Formula & Symmetry & Case & Functional & Remark & Result & experiment \\
\hline
ScZn₃GaS₆ & R3m & - & MACE-MPA-0 (machine-learned potential) & without LO-TO splitting & ω_max(Γ) 385 cm⁻¹ & - \\
Bi₄Sb₂S₃ & P3̄m1 & +1.5% biaxial strain parallel to (0001) & PET-OMat-S+D3(BJ) (machine-learned potential) & - & lowest optical phonon frequency at Γ (imaginary shown as negative) 23.00 cm⁻¹ & - \\
stannite-type Cu₂ZnSiTe₄ & - & +0.75% [110] uniaxial strain & B3LYP & - & volume per atom 28.5 A^3/atom & - \\
HgZn₃SeTe₃ & R3m & under 2 GPa & GGA-PBEsol & - & lowest optical phonon frequency at Γ (imaginary shown as negative) 18.47 cm⁻¹ & - \\
Sn₉Si & R3m & +2% biaxial strain parallel to (0001) & GGA-PBEsol & - & near-Fermi-level density of states (DOS, window half-width ≈ 0.2 eV) 0.086 states/eV per atom; strain energy 7.496 meV atom⁻¹; mean in-plane stress σ_∥ (positive = tensile) 1.719 GPa & - \\
lonsdaleite silicon & - & under biaxial strain of +1.5% in the (0001) plane, other dimensions fixed & LDA & without LO-TO splitting & ω_max(Γ) 497 cm⁻¹ & unstrained Si (4-layer polytype, P63/mmc): highest zone-centre phonon = 516 cm⁻¹ (powder, Raman at room temperature) \\
V₂Al₃ & C2/m & +2% uniaxial deformation along [001], cell otherwise fixed & r²SCAN & without LO-TO splitting & ω_max(Γ) 364 cm⁻¹ & - \\
Ag₃TeF & R3 & - & SevenNet-0 (machine-learned potential) & without LO-TO splitting & ω_max(Γ) 219 cm⁻¹ & - \\
Pt8NiPd & P4/m & +1.6% biaxial strain in the (001) plane & CHGNet 0.3.0 (machine-learned potential) & - & lowest optical phonon frequency at Γ (imaginary shown as negative) 53.13 cm⁻¹ & - \\
SrCuAsF & P4/nmm & - & MS-PBEl & - & computed electronic band gap 0.00 eV & - \\
BaAgGaSn₂ & I4mm & - & PET-OMat-S (machine-learned potential) & - & B_0 46 GPa & - \\
WMo2Se2Te4 & P-6m2 & -1.5% biaxial strain in the (0001) plane & rVV10 & - & volume per atom 24.8 A^3/atom & - \\